formula, space group, system, functional, remark, result, observed
MgScTe2I, I-4m2, -, DFT-PBEsol, -, density 4.455 g/cm³; mean distance to the nearest neighbour 2.819 Å; lattice constant a 4.332 Å; lattice constant c 17.93 Å; mean distance from the Te site to its 3 nearest neighbours 2.762 Å, -
V6Mo6Fe, R-3m, -, DFT-PBE, -, largest spin moment on one atom 0.970 μB, -
ordered In0.5GaAl0.5O3, R3, -, DFT-PBEsol, -, formation energy -2.15 eV/atom, -
WSTe, P-6m2, "biaxial ε∥ = -2.4%, (0001) plane", PBE+D3(BJ), -, volume 19.7 Å³/atom, -
SiC, R-3m, +0.8% uniaxial strain along [11-20], SevenNet-l3i5 (machine-learned potential), without LO-TO splitting, highest zone-center phonon frequency 861 cm-1, "unstrained SiC (3C (zinc blende), F-43m): highest zone-centre phonon = 797.5 cm⁻¹ (292 K, FTIR reflectance)"
ordered Ta1.5Nb0.5O5, Amm2, "biaxial ε∥ = -3.6%, (001) plane", DFT-PBEsol, -, lattice constant a 6.874 Å; lattice constant b 6.888 Å; lattice constant c 9.710 Å; density 5.748 g/cm³; mean distance to the nearest neighbour 1.858 Å; shortest distance from O to its first shell of neighbours 1.837 Å, -
ordered In0.5Ga0.5P0.5Sb0.5, R3m, "biaxial ε∥ = -1.5%, (0001) plane", MACE-MPA-0 (machine-learned potential), -, "energy relative to the unstrained cell 4.695 meV/atom; mean in-plane stress, positive in tension -1.821 GPa", -
ordered TiSe0.5S0.5, Imm2, "biaxial ε∥ = -1.5%, (100) plane", DFT (LDA), -, volume 14.8 Å³/atom, -